Computed values

1. VGeO4 [I41md]: TM (remark: doubtful: it includes the strain energy of another functional's geometry) formation energy per atom -2.1 eV per atom
2. FrTl3I4 [Cmmm], Pb substituting for Tl (site 1 of 2), 1 in 12: DFT (PBEsol) energy of substitution 1.3 eV
3. MgBeCd2Te4 [Cm]: DFT (PBEsol) (remark: without LO-TO splitting) ω_max(Γ) 435 cm⁻¹
4. Sc2AsSb [P63/mmc], Bi substituting for Sb, 1 in 8: BLYP (remark: doubtful: it includes the strain energy of another functional's geometry) energy of substitution 0.6 eV
5. LaY2Ni4Zn2 [C2/m]: HSEsol density of electronic states g(E) within roughly 0.2 eV on either side of the Fermi level 0.519 states/eV per atom
6. CsScMo2O8 [P-3m1], W at the Mo position, 1 of 6 replaced: DFT (PBEsol) calculated largest spacing between adjacent energy levels near the Fermi level 3.725 eV, calculated HOMO-LUMO gap 3.725 eV
7. InGaTe2, neutral Te on the Ga site in a sheet, 36-atom supercell: DFT (PBEsol) (remark: doubtful) work function 4.5 eV
8. Ga4NP2As [Pm], neutral Ga on the P site (site 2 of 2), 32-atom supercell: HSE06 hybrid DFT calculated largest spacing between adjacent energy levels near the Fermi level 0.438 eV, calculated HOMO-LUMO gap 0.438 eV
9. MgCu2-type LaAl2, Ga at the Al position, 1 of 16 replaced: r²SCAN+D3(BJ) energy of substitution -0.2 eV
10. AuCu3In (1 0 0) surface [Imma], film thickness 8.2 Å: r2SCAN meta-GGA density of electronic states g(E) within roughly 0.2 eV on either side of the Fermi level 0.311 states/eV per atom
11. CaLaTi2O6 [R32], neutral Ca on the La site, 40-atom supercell: DFT-LDA density of electronic states g(E) within roughly 0.4 eV on either side of the Fermi level 0.240 states/eV per atom
12. CN [Pnnm]: HSE06 hybrid DFT a-axis length 3.916 Å, b-axis length 5.262 Å, c-axis lattice parameter 2.360 Å, mass density 3.554 g/cm3, mean nearest-neighbour (NN) spacing 1.424 Å, average nearest-neighbor distance around C (CN = 4) 1.475 Å; vs lab value: a = 3.935 Å (single crystal, synchrotron single-crystal XRD, on the paper's own axes)